Ti6C5(110) surface (space group C2/m), slab thickness = 8.7 Å
functional: HSE06 hybrid DFT
calculated energy gap: 0.00 eV

HfFe4Ge6 (space group I-42m)
functional: LAK
calculated energy gap: 0.39 eV

Nb2Ru, (001) film, about 10 Å thick, with Ta for the outermost Nb
functional: GGA-PBEsol
calculated energy gap: 0.00 eV

WSTe (space group Imm2), sheet, 1L nanosheet
functional: HISS
calculated energy gap: 1.74 eV

Ga2Al2NP3 (space group Cm)
functional: HSE06 hybrid DFT
calculated energy gap: 0.37 eV

B2 LuCd(110) surface, slab thickness = 10.2 Å
functional: rev-vdW-DF2
calculated energy gap: 0.00 eV

MnRh2Ga(110) surface (space group Fm-3m), slab thickness = 6.3 Å
functional: PBEsol+DMFT
calculated energy gap: 0.00 eV

NbV7B8 (space group C2)
functional: HSE06 hybrid DFT
calculated energy gap: 0.00 eV

Y2Ni8InSnAl4 (space group C2/m)
functional: GGA-PBEsol
calculated energy gap: 0.00 eV

zircon-type lutetium vanadate(100) surface (space group I41/amd), slab thickness = 7.0 Å
functional: r2SCAN+D3(BJ)-ATM
calculated energy gap: 3.58 eV
measured: bulk LuVO4 (I41/amd): band gap = 3.76 eV (optical absorption)

SnGe5(010) surface (space group P21/m), 8.2 Å thick hydrogen-passivated film
functional: r2SCAN meta-GGA
calculated energy gap: 1.11 eV

MgIr2Sn2 (space group P-3m1)
functional: HSE06 hybrid DFT
calculated energy gap: 0.00 eV